First-principles data

Within PBEsol, Ba2CoZnO2S2 [P3m1] (+1.2% biaxial strain in the (0001) plane) is found to have a V/N of 20.5 Å3/atom.
trigonal BeZn2Se2Te [P3m1] (+0.75% biaxial strain in the (10-10) plane) was studied in HSE06, where its V/N equals 23.1 Å3/atom.
Ta2Se3 [P21/m] was studied in HSE06, where its V/N equals 20.0 Å3/atom.
orthorhombic Ti6Co5Ir [Immm] was studied in MACE-MPA-0 (machine-learned potential), where its V/N equals 13.6 Å3/atom.
trigonal Co6PtNi2 [P-3m1] was studied in HSE06, where its V/N equals 12.3 Å3/atom.
Within r²SCAN+rVV10+SOC, triclinic PPbF7 [P-1] is found to have a V/N of 12.1 Å3/atom.
nevskite (BiSe) [P-3m1] (-1.5% uniaxial strain along [1-100]) was studied in rVV10, where its V/N equals 30.9 Å3/atom. In experiments on unstrained BiSe (Fm-3m), the volume is 26.87 Å³/atom (diffraction).
Within PET-MAD-S 1.6 (machine-learned potential), AgAuIn2Te8 [P-1] (remark: doubtful: it relaxed to a cell whose proportions differ from the given one's by over 8%) is found to have a V/N of 30.7 Å3/atom.
Within PBEsol, monoclinic CuHg2GaSe4 [Cm] is found to have a V/N of 25.1 Å3/atom.
rhombohedral In6MoO12 [R-3] was studied in PBEsol, where its V/N equals 12.3 Å3/atom.
trigonal AlBNAs [P3m1] was studied in PET-MAD-S 1.6 (machine-learned potential), where its V/N equals 13.1 Å3/atom.
YAg2Pb2 [I4/mmm] was studied in PET-OMAD-S (machine-learned potential), where its V/N equals 24.4 Å3/atom.
Within rev-vdW-DF2, Sb8Te3 [R-3m] is found to have a V/N of 31.9 Å3/atom.
Within SevenNet-0 (machine-learned potential), trigonal Mg2TaO3 [P-3m1] is found to have a V/N of 10.0 Å3/atom.
Within rVV10, Nb2MoReSe8 [P3m1] (-2% biaxial strain in the (0001) plane) is found to have a V/N of 21.5 Å3/atom.
trigonal Sc4Sb2SiP [P-3m1] was studied in HSE06, where its V/N equals 22.3 Å3/atom.
monoclinic Cu4ZnHgSn2Se6Te2 [Cm] (-1.5% uniaxial strain along [010]) was studied in PBEsol, where its V/N equals 24.6 Å3/atom.
tetragonal Hf2GeSiO8 [I-4] was studied in SevenNet-0 (machine-learned potential), where its V/N equals 10.2 Å3/atom.
Within PBEsol, Sn4Si3Ge [P3m1] (+0.75% biaxial strain in the (0001) plane) is found to have a V/N of 27.5 Å3/atom.
monoclinic GeH2Br2 [C2/c] was studied in r²SCAN+D3(BJ)-ATM, where its V/N equals 22.7 Å3/atom.
PbVO3 [P4/mmm] was studied in r²SCAN+rVV10, where its V/N equals 11.4 Å3/atom. As measured, PbVO3 (P4mm) has a volume of 13.45 Å³/atom (90 K, diffraction).
Within PBEsol, monoclinic CuHg2GaSe3S [Cc] is found to have a V/N of 24.2 Å3/atom.
BaLaNiSbO6 [Cm] (at 2 GPa) was studied in r2SCAN, where its V/N equals 12.9 Å3/atom.
Within rev-vdW-DF2, W3S2Te4 [P3m1] is found to have a V/N of 23.4 Å3/atom.
Within LDA, tetragonal CdSnTe2 [P4/mmm] is found to have a V/N of 27.8 Å3/atom.
Within revTPSS, orthorhombic Ga2BN3 [Imm2] is found to have a V/N of 9.4 Å3/atom.
Within HSE06, monoclinic Pb4Cd2Te5Se [C2/m] (-1% biaxial strain in the (001) plane) is found to have a V/N of 31.3 Å3/atom.
Sc3UCo6Ge2 [P3m1] (+1% biaxial strain in the (0001) plane) was studied in PBEsol, where its V/N equals 13.8 Å3/atom.
Nb2Ge3 [C2/m] was studied in PET-OMat-S (machine-learned potential), where its V/N equals 17.0 Å3/atom.
Within Stillinger-Weber (force field), Cd3ZnS3Te [P3m1] (at 4 GPa) is found to have a V/N of 24.1 Å3/atom.
TaNbWMo [P4222] was studied in r²SCAN+SOC, where its V/N equals 16.7 Å3/atom.
Within OFR2, cubic PbTe [Pm-3m] is found to have a V/N of 30.3 Å3/atom. Experiment gives PbTe (Fm-3m) a volume of 29.18 Å³/atom (diffraction).